First-principles data

Compound; Symmetry; System; experimental value; Functional; Remark; Result
Sc2(CN2)3; R32; -; -; r2SCAN meta-GGA; -; formation energy -0.81 eV/atom
K2UZrO6; Fm-3m; -; -; DFT-LDA; -; static dielectric constant 24.0
YThTe4I; Amm2; -; -; r2SCAN+rVV10, for the best-conducting or the mean polarisation; -; energy of the lowest plasmon for the best-conducting or the mean polarisation 16.02 eV
CaScTaN3; P3m1; -; -; r2SCAN+rVV10; -; "width of the clear window above the lowest plasmon 0.00 eV; width of the hyperbolic range of photon energy 0.66 eV; chroma C* 16; lightness L* 62; redness a* 6; yellowness b* 15"
KSmTe2; R-3m; carriers: both; -; PBEsol, with HSE06's band energies; -; "electron mobility from full matrix elements, along the best axis 54 cm²/(V s); electron mobility in the basal plane, where the crystal is tetragonal, trigonal or hexagonal 54 cm²/(V s); electron mobility along c, where the crystal is tetragonal, trigonal or hexagonal 48 cm²/(V s); weighted electron mobility, the mobility times the density-of-states mass to the power 3/2 74 cm²/(V s); momentum relaxation time of electrons 15 fs; size of the Seebeck coefficient with 10¹⁸ electrons per cm³, by that model 500 μV/K"
Bi2IBr; C2/m; -; BiBr0.5I0.5 (alloy, C2/m): band gap = 0.1 eV (77 K, laser ARPES on cleaved); HSE06 hybrid DFT; -; theoretical least direct gap 1.07 eV
LiGaH4; I41/a; -; -; r2SCAN meta-GGA; -; "density 2.28 g/cm³; energy above competing phases 46 meV/atom; cohesive energy 2.41 eV/atom"
Mn2BiSb; P-6m2; -; -; r2SCAN meta-GGA; -; "largest atomic moment 4.01 μB; magnetisation 0.98 T; size of the spin polarisation at Fermi level 5 %; lead of parallel spins over the best other order 136 meV per magnetic atom"
NaAl2Ge; I4/mmm; -; -; r2SCAN meta-GGA; -; "spin polarisation of the current, negative for the minority spin 0.0 %; lowest plasma frequency of any direction 0.47 eV; highest plasma frequency of any direction 5.30 eV; resistivity times mean free path 25.5 10⁻¹⁶ Ω m²; resistivity times mean free path, along the best axis 17.1 10⁻¹⁶ Ω m²; root-mean-square Fermi velocity 8.24 10⁵ m/s"
Cs2PoSe3; Cm; -; -; an optimally tuned hybrid with spin-orbit coupling; -; theoretical band gap 2.04 eV
MnFe5Si2; P4/mmm; -; -; r2SCAN meta-GGA; -; formation energy -0.17 eV/atom
NbSe; P-6m2; -; -; r2SCAN+rVV10; -; "density 8.07 g/cm³; energy above competing phases 199 meV/atom; cohesive energy 5.45 eV/atom; states at Fermi level 0.67 per eV per atom"
LiTlO2; I41/amd; element: Li; -; r2SCAN, harmonic; -; "lowest optical phonon at Γ (negative if imaginary) by r2SCAN 45 cm⁻¹; highest phonon at Γ without the LO shift by r2SCAN 455 cm⁻¹; lowest phonon among the waves that double the cell (negative if imaginary) by r2SCAN 16 cm⁻¹; most imaginary phonon (negative, or 0 if there is none) by r2SCAN 0 cm⁻¹; top of the phonon spectrum by r2SCAN 552 cm⁻¹; mean phonon frequency by r2SCAN 237 cm⁻¹"
Pb2OF2; P-4m2; -; -; HSE06 hybrid DFT; -; theoretical least direct gap 1.45 eV
SrCu2As2; I4/mmm; -; -; r2SCAN meta-GGA; -; "share of sunlight that a flat surface absorbs 52 %; plasmonic quality −ε1/ε2 at 633 nm 0.11; reflectance at 633 nm 42 %; transmittance of daylight through a film 10 nm thick 48 %"
LiCu2TaTe4; P-42m; -; -; r2SCAN meta-GGA; without LO-TO splitting; highest zone-center phonon frequency 353 cm-1
KIr2P2; I4/mmm; -; -; GGA-PBEsol; -; theoretical band gap 0.00 eV
ScIn3Cl6; P21/c; -; -; r2SCAN+rVV10; -; formation energy -1.61 eV/atom
KGaCl4; Pnna; -; -; r2SCAN meta-GGA; -; "highest vibration at Γ, without the longitudinal shift 384 cm⁻¹; strongest Raman line between 120 and 400 cm⁻¹ 338 cm⁻¹; scattering efficiency of the strongest Raman line between 120 and 400 cm⁻¹ 114.4 10⁻⁹ per cm and steradian; scattering efficiency of all the Raman lines between 120 and 400 cm⁻¹, longitudinal ones aside 220.1 10⁻⁹ per cm and steradian; share of the strongest Raman line between 120 and 400 cm⁻¹ in the spectrum's area 38 %"
BiTeCl; P63mc; -; -; r2SCAN+D4; -; net magnetic moment 0.00 μB/atom
KInTe2; I4/mcm; -; -; G₀W₀@r2SCAN (with r2SCAN's spin-orbit coupling added); -; "theoretical least direct gap by G0W0 with spin-orbit coupling 2.41 eV; theoretical excess of the least direct gap over the band gap by G0W0 with spin-orbit coupling 0.36 eV"
SbF3; C2/m; -; "SbF3 (Ama2): cohesive energy = 3.66 eV per atom (heats of formation); SbF3 (orthorhombic, Ama2): density = 4.379 g/cm³ (294 K)"; r2SCAN+rVV10; -; "density 4.58 g/cm³; cohesive energy 3.81 eV/atom"
LiIn3Bi; Cm; -; -; r2SCAN+rVV10; -; volume 25.7 Å³/atom
HgO; P63mc; -; -; optB86b-vdW; -; net magnetic moment 0.00 μB/atom
Li2AlGe; F-43m; -; -; r2SCAN meta-GGA; -; theoretical band gap 0.00 eV
NaLaCu2Sb2; P-6m2; -; -; anisotropic Eliashberg theory in PBEsol; -; superconducting temperature by anisotropic Eliashberg theory 0.0 K
LaBiSb2O8; C2; -; -; G₀W₀@r2SCAN (with r2SCAN's spin-orbit coupling added); -; "theoretical least direct gap by G0W0 with spin-orbit coupling 4.60 eV; theoretical excess of the least direct gap over the band gap by G0W0 with spin-orbit coupling 0.06 eV"
2H-TaTe2; -; -; TaTe2 (C2/m): volume = 26.32 Å³/atom (diffraction); r2SCAN+rVV10; -; volume 27.6 Å³/atom
Li4BeN2; R-3m; -; -; r2SCAN+rVV10; -; formation energy -0.72 eV/atom
WTcIr2; Pmm2; -; -; GGA-PBEsol; -; resistivity at 300 K of a square wire 8 nm wide 14.6 μΩ cm
ScRh3B2; Cm; -; -; r2SCAN meta-GGA; -; "density 8.37 g/cm³; energy above competing phases 14 meV/atom; cohesive energy 6.17 eV/atom; states at Fermi level 0.34 per eV per atom"
RbBrF6; R-3; -; highest zone-centre phonon = 564 cm⁻¹ (powder, Raman spectroscopy at room temperature); r2SCAN meta-GGA; -; "highest vibration at Γ, without the longitudinal shift 560 cm⁻¹; strongest Raman line between 120 and 400 cm⁻¹ 246 cm⁻¹; scattering efficiency of the strongest Raman line between 120 and 400 cm⁻¹ 77.3 10⁻⁹ per cm and steradian; scattering efficiency of all the Raman lines between 120 and 400 cm⁻¹, longitudinal ones aside 113.4 10⁻⁹ per cm and steradian; share of the strongest Raman line between 120 and 400 cm⁻¹ in the spectrum's area 17 %"